[r²SCAN] RbBrF6 (R-3m, No. 166): ΔH_f = -1.60 eV atom⁻¹
[WC] Zn2CuLa (R3m, No. 160): density of states within about 0.2 eV of the Fermi energy = 0.748 states/eV per atom, mean Fermi speed = 3.966 10⁵ m/s
[HSE06] BeAg2SnSe4 (I-4): ΔH_f = -0.48 eV atom⁻¹
[PBEsol] Mg4Na2Cs2SbAs3 (I4mm, No. 107), -3.6% biaxial (001) strain at constant perpendicular cell length: E_strained − E_unstrained = 17.01 meV/atom, average of the two in-plane principal stresses (tension taken as positive) = -2.764 GPa
[PBEsol] InPO4 (I-4, No. 82): static k value = 5.2
[HSE06] AlGa2AsSe2S (Cm, No. 8): Γ-point frequency of the computational cell's topmost phonon branch = 500.7 cm^-1, mixing energy relative to Ga2AlAsSe3 and Ga2AlAsS3 in the Cm structure = -8.712 meV/atom
[LDA] ordered GaSe0.75S0.25 (P63mc, No. 186): calculated minimum vertical band gap = 0.858 eV
[HSE06] CuScSSe (C2/m, No. 12): mean bond length at the Se site for 5-fold coordination = 2.621 Å
[r2SCAN+rVV10] MnSr2O3 (Immm, No. 71): V/N = 14.5 Å^3/atom
[mBJ] ZnAgCuGeS4 (I-4, No. 82): m_h* (harmonic average over directions) = 0.790 m₀
[MACE-MPA-0 (machine-learned potential)] Al2In3P3As2 (Imm2, No. 44): ΔH_f = -0.36 eV atom⁻¹
[rVV10] ordered Ta1.25Nb0.75Se (I4mm, No. 107): compression modulus = 77 GPa
[DSH] LiNaK2TeSe (I212121, No. 24): calculated band-gap energy = 4.11 eV
[HSE06] ordered Si0.5Ge0.5O2 (C2221, No. 20): calculated band-gap energy = 6.34 eV
[HSE06+D3(BJ)] MoNbS2Se2 (Amm2): V/N = 18.5 Å^3/atom
[HSE06] NbNi2Zn (P4/mmm): density of states within about 0.2 eV of the Fermi energy = 0.381 states/eV per atom, mean Fermi speed = 5.609 10⁵ m/s
[PBEsol] BiAg2NaCl6 (R3, No. 146): compression modulus = 31 GPa
[B1WC] ZnMoO4 (I41/a), at 12 GPa: calculated band-gap energy = 2.67 eV [experiment: ZnMoO4 (wolframite, P2/c) at ambient pressure: band gap 3.22 eV]
[WC] Au5Ge (C2/m): density of states within about 0.2 eV of the Fermi energy = 0.334 states/eV per atom
[r²SCAN] L21 GaCo2Ta, -3.6% biaxial (001) strain at constant perpendicular cell length: mean nearest-neighbor separation = 2.499 Å, d_min(Ta–first shell) = 2.499 Å, longest Ta–neighbour distance in the first coordination sphere = 2.499 Å
[r²SCAN] Hf2TiS3Se3 (R3): electron effective mass m* = 0.66 m₀
[HSE06] hexagonal Mn3Ge (P63/mmc), +2.4% biaxial strain in the (0001) plane: calculated band-gap energy = 0.00 eV [experiment: unstrained Mn3Ge (phase not stated): band gap 0 eV (a metal, no gap)]
[MS1] RuO2 (P42/mnm), -1.5% biaxial strain in the (110) plane: density of states within about 0.2 eV of the Fermi energy = 0.442 states/eV per atom, E_strained − E_unstrained = 11.03 meV/atom, average of the two in-plane principal stresses (tension taken as positive) = -10.83 GPa
[PET-OMat-S (machine-learned potential)] GaHf2P (Cmcm, No. 63): lowest optical-branch frequency at the BZ center (negative for an imaginary mode) = 58.74 cm^-1
[PBEsol+DMFT] AlNi2Pt (I-4m2, No. 119): highest long-lived on-site d-electron moment in the paramagnetic (PM) phase = 0.287 Bohr magnetons, maximum equal-time d-shell moment = 1.019 Bohr magnetons, quasiparticle mass renormalization = 1.752
[revTPSS] t-HfO2: V/N = 11.0 Å^3/atom [experiment: HfO2 (P21/c): volume 11.53 Å³/atom (diffraction)]
[r²SCAN] TiAl3-type Ga3Nb: V/N = 15.7 Å^3/atom [experiment: volume 15.69 Å³/atom (diffraction)]
[r²SCAN] MgLu2O4 (Cmce): V/N = 11.8 Å^3/atom
[PET-OMat-S (machine-learned potential)] SnCuRhMg (F-43m, No. 216): V/N = 16.1 Å^3/atom
[PBEsol] InAl3N2As2 (P3m1): density of states within about 0.2 eV of the Fermi energy = 0.085 states/eV per atom, shear modulus (VRH average) = 37.28 GPa, E_VRH = 99.26 GPa, second-order elastic constant C11 = 139.8 GPa, second-order elastic constant C12 = 75.35 GPa, second-order elastic constant C13 = 65.98 GPa
[MACE-MPA-0 (machine-learned potential)] wurtzite CdO, uniaxial strain ∥ [1-100]: +2%: E_strained − E_unstrained = 1.129 meV/atom, longitudinal stress in uniaxial tension (+) or compression (−) = 1.084 GPa
[MACE-MPA-0 (machine-learned potential)] FeRbS2 (C2/c, No. 15): V/N = 25.0 Å^3/atom